| Formula | Symmetry | Theory | Remark | Result | measured |
|---|---|---|---|---|---|
| double perovskite Sr2CoNbO6 | Fm-3m, #225 | r2SCAN+U | - | bulk elastic modulus 188 GPa | - |
| CrSn3Ge8Te12 | Cm, #8 | HSE06 hybrid DFT | - | computed VBM–CBM gap 0.0 eV | - |
| HfPd5Si(1 0 1) surface | P4/mmm, #123 | r2SCAN meta-GGA | - | work function 4.4 eV | - |
| WGe2(1 0 3) surface | Pnma, #62 | RPBE | - | surface energy per unit area 1.4 J/m2 | - |
| Na6Sr18ScRu5O36 | P-3, #147 | HSE06 hybrid DFT | - | computed VBM–CBM gap 0.0 eV | - |
| AlOF | Pnma, #62 | HSE06 hybrid DFT | - | mean atomic volume 10 Å^3/atom | - |
| Ag2CdSiS4(0 1 1) surface | Pc, #7 | r2SCAN meta-GGA | - | surface energy per unit area 0.3 J/m2 | - |
| α-Ga2O3 | R-3c, #167 | DD-r2SCANH with spin-orbit coupling | - | computed VBM–CBM gap 5.8 eV | band gap 5.1 eV (α, corundum) |
| Nd2MnRhO6 | P21/c | r2SCAN meta-GGA | 4f levels left out | computed VBM–CBM gap 0.5 eV | - |
| SrSnF6 | Fm-3m, #225 | r2SCAN0 | - | net spin moment 0.0 μB per atom | - |
| Li2Si | R-3m, #166 | r2SCAN+rVV10 | - | net spin moment 0.0 μB per atom | - |
| arsenopyrite-type RuAsS(0 1 0) surface | - | r2SCAN+rVV10 | - | surface energy per unit area 1.6 J/m2 | - |
| YbB12 | Fm-3m, #225 | DFT-LDA | - | mean atomic volume 8 Å^3/atom | volume 7.98 Å³/atom (100 K, diffraction) |
| ScNi4Ge2 | P42/mnm, #136 | r2SCAN meta-GGA | - | mean atomic volume 13 Å^3/atom | - |
| Sc6Pt5Ag | Immm, #71 | r2SCAN meta-GGA | - | net spin moment 0.0 μB per atom | - |
| alpha-Li2Te2O5 | - | r2SCAN+D4 | - | bulk elastic modulus 31 GPa | - |